[DFT-HSE06] Cs₂CdGeO₄ (I-4, no. 82): unit-cell parameter a = 6.179 Å, c-axis length = 8.308 Å, theoretical density = 5.390 g/cc, average nearest-neighbor distance = 2.144 Å, mean nearest-neighbour distance of O = 1.764 Å
[DFT-r2SCAN] strontium lanthanum aluminum oxide (SrLa₂AlO) (P2/m, no. 10), Cl substitutional on O (Cl_O), 1 in 6: unit-cell parameter a = 5.130 Å, b lattice parameter = 5.146 Å, c-axis length = 5.133 Å, average bond length at the dopant site (6 nearest neighbors) = 2.750 Å, per-atom volume change ΔV/V_0 = 3.962 %
[DFT-r2SCAN] Ga7Te10 (R32): unit-cell parameter a = 14.58 Å, c-axis length = 18.03 Å; vs measured: a = 14.323, c = 17.855 Å (diffraction)
[DFT-r2SCAN] intermetallic VW₃Cr₄ (P4/mmm, no. 123): unit-cell parameter a = 2.991 Å, c-axis length = 11.90 Å, theoretical density = 12.64 g/cc, average nearest-neighbor distance = 2.578 Å, closest atom–atom distance = 2.557 Å
[DFT-r2SCAN] Sc₄GeN₃ (P6₃/mmc, no. 194), Sn substitutional on Ge (Sn_Ge), 16.7% Sn: unit-cell parameter a = 3.216 Å, c-axis length = 24.03 Å, average bond length at the dopant site (12 nearest neighbors) = 3.086 Å, per-atom volume change ΔV/V_0 = 0.921 %
[DFT-HSE06] lanthanum sesquiselenide (La₂Se₃) (R-3c, no. 167), P substitutional on Se (P_Se), 8.33% P: unit-cell parameter a = 7.624 Å, c-axis length = 19.94 Å, average bond length at the dopant site (4 nearest neighbors) = 3.005 Å, per-atom volume change ΔV/V_0 = -0.079 %
[DFT-r2SCAN] ordered AlP₀.₈Sb₀.₂ (Cm, no. 8): unit-cell parameter a = 6.869 Å, b lattice parameter = 3.966 Å, c-axis length = 16.41 Å
[DFT-r2SCAN] Lu4Te3S4 (C2/m): unit-cell parameter a = 6.610 Å, b lattice parameter = 13.64 Å, c-axis length = 6.604 Å, theoretical density = 6.951 g/cc, average nearest-neighbor distance = 2.707 Å, angle between the a and c axes of the conventional cell = 103.7 °
[DFT-r2SCAN] CdZn3S4 (P-4m2), As substituting for S (next to 2 Cd and 2 Zn), 12.5% As: unit-cell parameter a = 3.856 Å, c-axis length = 11.41 Å, average bond length at the dopant site (4 nearest neighbors) = 2.495 Å, per-atom volume change ΔV/V_0 = 1.458 %
[DFT-PBEsol] magnesium cerium silicide (MgCe₂Si₂) (P4/mbm, no. 127), Zn substitutional on Mg (Zn_Mg), 1 in 6: unit-cell parameter a = 7.172 Å, c-axis length = 4.274 Å, average bond length at the dopant site (4 nearest neighbors) = 2.873 Å, per-atom volume change ΔV/V_0 = -1.011 %
[DFT-r2SCAN] intermetallic IrAl₃ (P6₃/mmc, no. 194), Co substitutional on Al (Co_Al) (11-fold site), 4.17% Co: unit-cell parameter a = 4.236 Å, c-axis length = 7.798 Å, average bond length at the dopant site (11 nearest neighbors) = 2.635 Å, per-atom volume change ΔV/V_0 = -0.930 %
[DFT-r2SCAN] coloradoite (mercuric telluride), I substitutional on Te (I_Te), 25% I: unit-cell parameter a = 6.753 Å, average bond length at the dopant site (4 nearest neighbors) = 3.166 Å, per-atom volume change ΔV/V_0 = 8.419 %
[DFT-r2SCAN] Ba2ScP2 (C2/c), C substituting for P, 1 in 12: unit-cell parameter a = 9.661 Å, b lattice parameter = 12.90 Å, c-axis length = 6.558 Å, average bond length at the dopant site (2 nearest neighbors) = 2.157 Å, per-atom volume change ΔV/V_0 = -1.941 %
[DFT-HSE06] wolframite-type magnesium tungsten oxide (P2/c, no. 13), Sr substitutional on Mg (Sr_Mg), 1 in 4: unit-cell parameter a = 4.842 Å, b lattice parameter = 5.804 Å, c-axis length = 5.034 Å, average bond length at the dopant site (6 nearest neighbors) = 2.388 Å, per-atom volume change ΔV/V_0 = 7.821 %
[r2SCAN+D3(BJ)] Zr₂Sn₃S₅Se₅ (P3m1, no. 156): unit-cell parameter a = 3.742 Å, c-axis length = 30.28 Å
[DFT-HSE06] BeGeN₂ (Pna2₁, no. 33): unit-cell parameter a = 5.137 Å, b lattice parameter = 5.893 Å, c-axis length = 4.823 Å, theoretical density = 4.989 g/cc, average nearest-neighbor distance = 1.778 Å, closest atom–atom distance = 1.755 Å
[DFT-r2SCAN] La2PdGa10 (I4/mmm): unit-cell parameter a = 4.414 Å, c-axis length = 26.06 Å, theoretical density = 7.073 g/cc, average nearest-neighbor distance = 2.647 Å, closest atom–atom distance = 2.447 Å
[r2SCAN+D3(BJ)] Zr3S2Te4 (P3m1), Se substituting for S (site 1 of 2), 25% Se: unit-cell parameter a = 3.884 Å, c-axis length = 19.53 Å, average bond length at the dopant site (3 nearest neighbors) = 2.683 Å, per-atom volume change ΔV/V_0 = 0.874 %
[DFT-r2SCAN] TiAl3-type VPt₃: unit-cell parameter a = 3.862 Å, c-axis length = 7.898 Å; vs measured: a = 3.839, c = 7.796 Å (diffraction)
[DFT-r2SCAN] Co2ZrSi2 (I4/mmm), Zn substituting for Zr, 1 in 5: unit-cell parameter a = 3.725 Å, c-axis length = 9.551 Å, average bond length at the dopant site (16 nearest neighbors) = 2.950 Å, per-atom volume change ΔV/V_0 = -0.204 %
[DFT-r2SCAN] palladium copper fluoride (PdCuF₆) (R-3, no. 148): unit-cell parameter a = 4.952 Å, c-axis length = 13.55 Å
[DFT-PBEsol] Sn₄Si₄C₃Ge₅ (P1, no. 1): unit-cell parameter a = 3.775 Å, b lattice parameter = 8.567 Å, c-axis length = 10.12 Å
[DFT-r2SCAN] intermetallic ZrPdIn₅ (P4/mmm, no. 123), Ni substitutional on Pd (Ni_Pd), 1 in 4: unit-cell parameter a = 4.583 Å, c-axis length = 7.290 Å, average bond length at the dopant site (8 nearest neighbors) = 2.685 Å, per-atom volume change ΔV/V_0 = -1.338 %
[DFT-r2SCAN] palladium mercury rhodium oxide (PdHgRh₂O₆) (Cmmm, no. 65), As substitutional on O (As_O) (2-fold site), 1 in 18: unit-cell parameter a = 7.417 Å, b lattice parameter = 10.50 Å, c-axis length = 3.084 Å, average bond length at the dopant site (2 nearest neighbors) = 2.244 Å, per-atom volume change ΔV/V_0 = 4.208 %